First-principles data

Compound; Space group; Case; Theory; Remark; Result; observed
CsAsF4; C2; -; AFQMC; -; cohesive energy (E_coh) 3.737 eV per atom; -
Sn₂As₂Te₅; P3̄m1; +2% biaxial (0001) strain at constant perpendicular cell length; DFT-HSE06; -; theoretical direct band gap 0.331 eV; -
ScIrCu; Cmcm; -; r2SCAN+D3(BJ)-ATM; -; formation energy per atom -0.59 eV per atom; -
ordered In₀.₈Ga₀.₂As₀.₈P₀.₂; Imm2; -; DFT-PBEsol; -; formation energy per atom -0.21 eV per atom; -
Sn₂PtSe₆; P3̄1m; -; r2SCAN+rVV10; -; formation energy per atom -0.47 eV per atom; -
Ni3Sn4; C2/m; -; DFT-PBEsol; without LO-TO splitting; highest Γ-point phonon frequency 247 cm⁻¹; -
ScWO₄; Cmmm; -; MACE-MPA-0 (machine-learned potential); doubtful: it relaxed to a cell whose proportions differ from the given one's by over 8%; K_0 185 GPa; -
Hf2TiSe5S; Cm; -; rVV10; doubtful: the cell and its end members may not have kept one structure; ΔH_mix relative to Hf₂TiS₆ (C2/m) and Hf₂TiSe₆ (C2/m) 6.172 meV per atom; -
Ge₃C; R3̄m; -; DFT-HSE06; -; volume 17.2 A^3/atom; -
Cs2CaClI3; Immm; -; DFT-PBEsol; -; K_0 15 GPa; -
Ga₂SSe₂; Imm2; -; TASK; -; directionally averaged hole effective mass (harmonic mean) 1.176 m₀; -
ordered In₀.₆Ga₀.₄P₀.₈Sb₀.₂; R3m; +1.6% (0001) biaxial strain; DFT-r2SCAN; -; "unit-cell parameter a 4.197 angstrom; lattice parameter c 50.77 angstrom; theoretical density 4.691 g/cm3; average distance from each atom to its closest neighbor 2.490 angstrom; shortest Ga–X distance (X in the first shell) 2.370 angstrom; first-shell Ga bond distance (max.) 2.515 angstrom"; -
ordered In₀.₇₅Ga₀.₂₅As; Amm2; -; DFT-PBEsol; -; volume 26.8 A^3/atom; -
Ta₅Fe; P4/mmm; -; MACE-MPA-0 (machine-learned potential); -; lowest zone-centre optic mode frequency (negative when imaginary) 58.11 cm⁻¹; -
Pb5SnS5Te; P3m1; -; DFT-PBEsol; -; near-Fermi-level density of states (DOS, window half-width ≈ 0.4 eV) 0.088 states/eV per atom; -
C; Fd-3m; -; PET-OMat-S (machine-learned potential); -; "average κ_L at 300 K 2216 W m-1 K-1; isotropic average of the lattice thermal conductivity tensor at 300 K in the absence of isotopic disorder 3149 W m-1 K-1"; thermal conductivity 2200 W/(m K) (300 K)
HIrS2; R3m; -; DFT-r2SCAN; -; theoretical direct band gap 1.768 eV; -
Cs₂NbF₄; I4/mmm; -; DFT-HSE06; doubtful: this method may have relaxed the cell to another structure than the given one; volume 20.7 A^3/atom; -
SrPb₃Ga₄O₁₀; P1; -; SevenNet-0 (machine-learned potential); without LO-TO splitting; highest Γ-point phonon frequency 709 cm⁻¹; -
ordered Sr₂.₅Ca₁.₅RuN₄; P1; -; SevenNet-0 (machine-learned potential); -; K_0 42 GPa; -
IrCoGeSi; Pmn2₁; in the IrPdGeSi lattice; r2SCAN+rVV10; -; near-Fermi-level density of states (DOS, window half-width ≈ 0.2 eV) 0.738 states/eV per atom; -
SrMgPd₆; P4/mmm; -; DFT-r2SCAN; -; near-Fermi-level density of states (DOS, window half-width ≈ 0.2 eV) 0.833 states/eV per atom; -
ScHf₂N₃; P3̄m1; -; DFT-r2SCAN; -; "unit-cell parameter a 3.192 angstrom; lattice parameter c 7.822 angstrom; theoretical density 10.68 g/cm3; average distance from each atom to its closest neighbor 2.249 angstrom"; -
CsRb₂MgBr₅; Immm; -1.5% (100) biaxial strain; DFT-PBEsol; -; "lowest zone-centre optic mode frequency (negative when imaginary) 34.74 cm⁻¹; direction-averaged optical dielectric constant 2.928; orientationally averaged refractive index in the long-wavelength limit 1.711"; -